First-principles data

compound	space group	system	method	remark	result	experiment
Ta2CAl	R-3m, #166	(11-20) facet, slab thickness = 6.2 Å	PET-OMat-S (machine-learned potential)	-	E_surf 2.46 J m-2	-
cubic perovskite strontium stannate	-	-	revPBE	-	average volume per atom 14.1 Å3/atom	SrSnO3 (Pnma): volume = 13.13 Å³/atom (diffraction)
palladium titanium molybdenum sulfide (PdTiMoS6)	Cm, #8	-	r²SCAN+rVV10	-	electronic DOS in a window of about ±0.2 eV centered on the Fermi energy 0.176 states/eV per atom	-
BiP2V3C6	-	nanosheet	SevenNet-l3i5 (machine-learned potential)	doubtful: the cell and its end members may not have kept one structure	mixing enthalpy ΔH_mix with respect to BiVC2 and PVC2 in the same 2D structure -65.23 meV atom⁻¹	-
Fe-Co-Mn compound Fe2CoMn2	I4mm, #107	neutral missing Mn atom (next to 4 Co and 4 Fe), 25-atom supercell, elemental reference states	DFT-PBEsol	-	energy of formation 2.22 eV	-
Fe3Sn	P63/mmc	Bi substituting for Sn, 1 in 6	DFT-PBEsol	-	length of lattice vector a 5.406 Å; cell length c 4.255 Å; mean distance between the dopant and its 12 nearest neighbours 2.754 Å; volume change per atom 2.119 %	-
manganese indium carbide (Mn3InC)	Pm-3m, #221	-	WC	-	calculated bandgap energy 0.00 eV	-
scandium indium aluminum nitride (ScInAlN3)	Cc, #9	Zn substitutional on Al, 1 of 6 replaced	DFT-PBE	-	length of lattice vector a 10.33 Å; b-axis length 5.948 Å; cell length c 5.320 Å; mean distance between the dopant and its 4 nearest neighbours 2.033 Å; volume change per atom 0.871 %	-
rock-salt magnesium oxide	-	(001) facet, slab thickness = 12.7 Å	PBE+D3(BJ)	-	VBM depth below vacuum 5.24 eV	MgO (Fm-3m): ionisation energy = 6.7 eV (MIES)
face-centered cubic palladium	-	(001) facet, slab thickness = 13.7 Å	rVV10	doubtful: it includes the strain energy of another functional's geometry	E_surf 1.81 J m-2	Pd (fcc, Fm-3m): mean surface energy = 2.1 J/m²
Ge3Si	P3m1, #156	neutral missing Ge atom (site 5 of 6), supercell of 32 atoms	GFN1-xTB (tight binding)	-	calculated occupied-unoccupied gap 0.000 eV	-
WO3 (tungsten trioxide)	R-3c, #167	-	PET-MAD-S 1.6 (machine-learned potential)	-	average volume per atom 13.3 Å3/atom	WO3 (P21/c): volume = 13.22 Å³/atom (diffraction)
K2TiF6	P-3m1	-	PET-MAD-S 1.6 (machine-learned potential)	-	average volume per atom 14.4 Å3/atom	volume = 14.63 Å³/atom (diffraction)
MgZnGe2O6	R3, #146	Cd substitutional on Mg, 1 of 4 replaced	BLYP	doubtful: it includes the strain energy of another functional's geometry	substitutional energy 3.98 eV	-
indium gallium nitride (InGaN2)	P-4m2, #115	-	DFT-PBE	-	mass per unit volume 6.389 g/cm³; mean nearest-neighbour distance 2.040 Å; mean In–neighbor distance (4 nearest neighbors) 2.164 Å; mean Ga–neighbor distance (4 nearest neighbors) 1.998 Å	-
3R-MoSSe	R3m	sheet, 2 layers	r²SCAN+D3(BJ)	-	calculated bandgap energy 0.78 eV	MoSSe (Janus 1H monolayer, P3m1): optical gap = 1.75 eV (monolayer, 77 K, photoluminescence)
Mo-Ru-Al compound MoRuAl4	Cmmm, #65	Pb substitutional on Al (next to 9 Al, 2 Mo and 3 Ru), 1 of 24 replaced	r²SCAN+rVV10	-	electronic DOS in a window of about ±0.4 eV centered on the Fermi energy 0.764 states/eV per atom	-
Fe4SeTe3	Amm2, #38	nanosheet, 1L nanosheet	DFT (LDA)	-	largest local magnetic moment (spin contribution) 1.822 μB	-
ScSbSe2Te	R3m, #160	-	rev-vdW-DF2	-	direction-averaged hole mass m_h (harmonic mean) 0.207 m_e; modulus of rigidity (Hill average) 25.00 GPa; isotropic Young's modulus in the Voigt–Reuss–Hill (VRH) scheme 61.98 GPa; elastic stiffness c11 86.53 GPa; elastic stiffness c12 24.05 GPa	-
Al2TeSe	-	Pb substitutional on Al (next to 1 Al and 3 Te) in a sheet, 1 of 18 replaced	revPBE+D3	doubtful: the moment doesn't fit the electron count, so bands are partly filled on this k-mesh	calculated largest gap near E_F 1.186 eV; calculated occupied-unoccupied gap 0.000 eV	-
AlP3O9 (aluminum metaphosphate)	Cc, #9	-	DFT-PBE	-	average electron effective mass 0.54 m_e	-
Cd2AsBr	P3m1	(11-20) surface, 8.9 Å film	PBEsol+D3(BJ)	-	VBM depth below vacuum 5.18 eV	-
WSiC2	R3m, #160	Cr substitutional on W, 1 of 7 replaced	DFT-PBE	doubtful	largest local magnetic moment (spin contribution) 1.768 μB	-
GeSi2N4	P21/m, #11	-	revPBE	doubtful: it includes the strain energy of another functional's geometry	E_f -0.51 eV/atom	-
cobalt platinum nickel silicide (CoPt2NiSi4)	Pm, #6	Au substitutional on Ni, 1 of 4 replaced	DFT (LDA)	-	electronic DOS in a window of about ±0.4 eV centered on the Fermi energy 0.312 states/eV per atom	-
2H-aluminum phosphide	-	(11-20) facet, slab thickness = 13.5 Å	DFT (LDA)	-	VBM depth below vacuum 5.89 eV	-
Mo2S3Se	Pm	-	r²SCAN+D3(BJ)	-	E_f -0.99 eV/atom	-
Cd3Br4Cl2	P-1, #2	nanosheet, 1L nanosheet	r²SCAN+D3(BJ)	-	E_f -1.23 eV/atom	-
NiAs-type chromium antimonide	P63/mmc, #194	(10-10) facet, slab thickness = 13.9 Å	DFT-PBE	-	mean nearest-neighbour distance 2.727 Å; geometric slab thickness excluding atomic radii 12.73 Å; minimum nearest-neighbour distance 2.713 Å	-
Nb4N5	I4/m	-	DFT-PBEsol	-	average volume per atom 11.0 Å3/atom	volume = 11.28 Å³/atom (diffraction)
tin chromium oxide (SnCrO4)	Cmmm, #65	-	DFT (LDA)	-	net magnetization 0.33 Bohr magnetons per atom	-
δ′-NbN	P63/mmc	(10-10) surface, 7.7 Å film	DFT-PBEsol	-	work function Φ 3.67 eV	NbN (phase not stated): work function = 3.92 eV